With HSE06, we obtain for orthorhombic intermetallic NiIn2 in Fddd a calculated band-gap energy of 0.00 eV.
Calculations on the rhombohedral intermetallic Co3Ga2Al2(0001) surface in R-3m (film thickness 12.8 Å) with HISS yield a calculated band-gap energy of 0.00 eV.
Calculations on monoclinic HfSTe in Pm with r²SCAN+D3(BJ) yield a calculated band-gap energy of 0.00 eV.
Calculations on MnPt2Zn8 in Immm with SOGGA (remark: not the ground state) yield a calculated band-gap energy of 0.00 eV.
With HSE06, we obtain for the tetragonal intermetallic ScW(101) surface in P4/nmm (film thickness 11.8 Å) a calculated band-gap energy of 0.00 eV.
With r2SCAN, we obtain for tetragonal neodymium nickel germanide (NdNi2Ge2) in I4/mmm a calculated band-gap energy of 0.00 eV.
Calculations on the orthorhombic Hf6CN5(010) surface in Cmmm (film thickness 20.4 Å) with r2SCAN yield a calculated band-gap energy of 0.00 eV.
With HSE06+D3, we obtain for monoclinic Bi3SbS2Te4 in Pm a calculated band-gap energy of 0.66 eV.
With LDA, we obtain for tetragonal intermetallic TaPd2 in I4/mmm a calculated band-gap energy of 0.00 eV.
With rev-vdW-DF2, we obtain for the (101) surface of Sr5CaZn4 in P4/mmm (11.3 Å film) a calculated band-gap energy of 0.00 eV.
Calculations on the (11-20) surface of BaCaS2 in P63/mmc (8.3 Å film) with HISS yield a calculated band-gap energy of 3.45 eV.
Calculations on tetragonal intermetallic Pd4CuIn3 in P4/mmm with PBEsol yield a calculated band-gap energy of 0.00 eV.
With SOGGA, we obtain for CdIrAl2 in Cmcm a calculated band-gap energy of 0.00 eV.
Calculations on monoclinic intermetallic Ti2Cu3Ga in P2/m with r2SCAN yield a calculated band-gap energy of 0.00 eV.
With HSE12, we obtain for the trigonal Y3AsS2(11-20) surface in P-3m1 (film thickness 7.9 Å) a calculated band-gap energy of 0.00 eV.
With HSE06, we obtain for the tetragonal intermetallic Ba4Sr4Ca5(101) surface in I4/m (film thickness 16.5 Å) a calculated band-gap energy of 0.00 eV.
Calculations on the (11-20) face of hexagonal barium palladium oxide (BaPdO3) in P6_3mc (film thickness 5.7 Å) with HISS yield a calculated band-gap energy of 4.00 eV.
With SG4, we obtain for the (100) surface of TaNi2Al5 in I4/mmm (9.8 Å film) a calculated band-gap energy of 0.00 eV.
Experimentally, Bi2Se2Te (alloy, R-3m) has a band gap of 0.25 eV (ARPES at 10-80 K). Calculations on rhombohedral Bi2Se2Te in R3m with PBEsol+D3(BJ) yield a calculated band-gap energy of 0.40 eV.
With GW (G0W0@HSE06), we obtain for orthorhombic Cs2Rb2TeSe in Imma a calculated band-gap energy of 3.34 eV.
With r²SCAN+SOC, we obtain for the rhombohedral intermetallic CaIrGaAl(11-20) surface in R3m (film thickness 17.1 Å) a calculated band-gap energy of 0.00 eV.
As measured, bulk YS (Fm-3m) has a band gap of 0 eV (a metal, no gap). With PBEsol, we obtain for the rocksalt yttrium monosulfide(001) surface (film thickness 16.4 Å) a calculated band-gap energy of 0.00 eV.
Calculations on the (001) surface of Ni8Ga2Sb in C2/m (16.4 Å film) with HSEsol yield a calculated band-gap energy of 0.00 eV.
With HSE06, we obtain for the (11-20) face of rhombohedral lanthanum gold oxide (LaAuO) in R-3m (film thickness 8.1 Å) a calculated band-gap energy of 1.31 eV.
With HSE06, we obtain for monoclinic Sc6As5Se in C2/m a calculated band-gap energy of 0.00 eV.
With HSE06, we obtain for the (0001) surface of BaMg3 in P63/mmc (10.7 Å film) a calculated band-gap energy of 0.00 eV.
Calculations on the orthorhombic ordered Cd0.5Hg0.5S(010) surface in Pmc2_1 (film thickness 14.3 Å) with HSE06 yield a calculated band-gap energy of 1.63 eV.
With HSE06, we obtain for orthorhombic Hg6Zn5CdSe4Te8 in Fmm2 a calculated band-gap energy of 0.60 eV.
With HSE06, we obtain for the orthorhombic AgSbSe(010) surface in Pnma (film thickness 6.4 Å) a calculated band-gap energy of 1.38 eV.
Calculations on triclinic Mg3ZnCd6S2Te8 in P1 with PBEsol (remark: doubtful: it relaxed to a cell whose proportions differ from the given one's by over 8%) yield a calculated band-gap energy of 0.82 eV.
With HISS, we obtain for a freestanding sheet of monoclinic NbMoS2Se2 in C2/m (2-layer) a calculated band-gap energy of 0.00 eV.
With HSE06, we obtain for the cubic intermetallic EuPd3(111) surface in Pm-3m (film thickness 9.5 Å) a calculated band-gap energy of 0.00 eV.